Computed values

DFT-PBEsol run on monoclinic Ag2CuSn [P2_1/m] finished: formation enthalpy = 0.00 eV atom⁻¹
DFT-PBEsol run on orthorhombic PdNiGe2(100) surface [Pmn2_1], thickness t = 5.3 Å finished: E_vac − E_F = 4.43 eV
rVV10 run on monoclinic W3Mo2Si10 [C2/m] finished: near-Fermi-level density of states (DOS, window half-width ≈ 0.4 eV) = 0.126 states/eV per atom
DFT (r2SCAN) run on tetragonal HfZrO4 (hafnium zirconate) [I4_1/a], N_O, dopant: N, 6.25% finished: M_tot per cell = 0.999 Bohr magnetons, maximum site-projected spin moment = 0.558 Bohr magnetons
DFT (LDA) run on BiSbP2O8 [Pm] (remark: doubtful: it includes the strain energy of another functional's geometry) finished: formation enthalpy = -2.26 eV atom⁻¹
DFT-PBEsol run on tetragonal TiWRuCu(110) surface [P4mm], thickness t = 6.6 Å finished: calculated band gap = 0.00 eV
DFT-PBEsol run on NaC [I41/acd], (110) surface, 4.7 Å film finished: specific surface energy = 0.41 J m⁻²
DFT-PBEsol run on ScInO3 [R3c] finished: VRH shear modulus G = 70.87 GPa, Hill Young's modulus E_H = 187.9 GPa, elastic constant C11 = 299.0 GPa, elastic constant C12 = 158.6 GPa, elastic constant C13 = 123.4 GPa
rVV10 run on PbSn4Se5 [I4/mmm], (110) surface, 6.0 Å film finished: conduction band minimum below the vacuum level = 3.42 eV
r²SCAN+D3(BJ) run on triclinic Hf2ZrPtS8 [P-1] finished: V/N = 21.6 Å^3/atom
vdW-DF run on rhombohedral Ga2PSb(11-20) surface [R3m], thickness t = 6.2 Å finished: valence band maximum below the vacuum level = 4.87 eV
LAK run on trigonal CaCd2P2(11-20) surface [P-3m1], thickness t = 8.5 Å finished: calculated smallest direct gap = 1.236 eV; vs observed: bulk CaCd2P2 (P-3m1): band gap 1.58 eV (powder, photoluminescence)
RPBE run on orthorhombic Zr3TiN2 [Amm2], N_i⁰, 24 atoms/cell finished: near-Fermi-level density of states (DOS, window half-width ≈ 0.4 eV) = 0.505 states/eV per atom
rVV10 run on LiSbO2 [P4mm], sheet, 2 layers (remark: doubtful) finished: conduction band minimum below the vacuum level = 3.50 eV
DFT-PBE run on orthorhombic Na2Te (disodium telluride) [Pnma], (010) facet, thickness t = 4.8 Å finished: specific surface energy = 0.24 J m⁻²
vdW-DF2 run on trigonal HfNbN2 [P-3m1], V_Nb⁰, relative to the pure elements, supercell of 32 atoms (remark: doubtful: it includes the strain energy of another functional's geometry) finished: energy of formation = 0.78 eV